We ran rVV10 on Cs in Fm-3m, No. 225 and found that its cell volume per atom is 101.3 A^3/atom. Measurements on Cs (Im-3m) find a volume of 110.45 Å³/atom (5 K, diffraction).